Nb2TaW8 (space group C2/m, monoclinic) by HSE (remark: doubtful: it includes the strain energy of another functional's geometry) -> E_f -0.07 eV/atom
AlCu2Zr5 (space group I4/mmm, tetragonal), (100) surface plane, film thickness 4.3 Å by HSE -> calculated E_gap 0.00 eV
Pt2Au, (0001) film, about 14 Å thick ({111} on the underlying cubic axes), with Pd for the outermost Pt by r²SCAN -> work function Φ 5.23 eV
pentatitanium trisilicide (Ti5Si3) (space group P63/mcm, hexagonal), sodium substituting for titanium (Na_Ti) (15-fold site), 1-in-20 replacement by r²SCAN+SOC -> electronic density of states near the Fermi level (within about 0.4 eV) 0.631 states/eV per atom
Br3Ca4ClF2H2 (space group Fmm2, orthorhombic) by rVV10 -> directional harmonic mean hole mass ⟨1/mh*⟩⁻¹ 1.464 mₑ, VRH shear modulus G 20.32 GPa, VRH Young's modulus 50.36 GPa, maximum zone-centre phonon frequency ω_max of the modelled cell 1004 cm⁻¹, energy of mixing ΔE_mix (reference states: Ca2HFBr2 and Ca2HFCl2, both in space group P-4m2) 5.695 meV atom⁻¹, Poisson's ratio from the Hill-averaged bulk and shear moduli 0.239
Ge6Ni6Zr (space group P-31m, trigonal) by GGA-PBEsol -> electronic density of states near the Fermi level (within about 0.4 eV) 0.626 states/eV per atom
ordered Mg0.25Zn0.75O (space group P21/m, monoclinic), neutral missing oxygen atom (v_O) (next to 6 Zn), 32-atom supercell by HSE -> calculated largest energy gap near the Fermi level 2.124 eV, calculated ε(lowest unoccupied) − ε(highest occupied) 2.124 eV [expt.: Mg0.25Zn0.75O (alloy, wurtzite, P63mc): band gap 3.8 eV (film, 300 K, optical absorption)]
AlHf4N2Zn (space group P-6m2, hexagonal), (11-20) surface plane, film thickness 8.0 Å by AM05 -> electronic density of states near the Fermi level (within about 0.2 eV) 0.578 states/eV per atom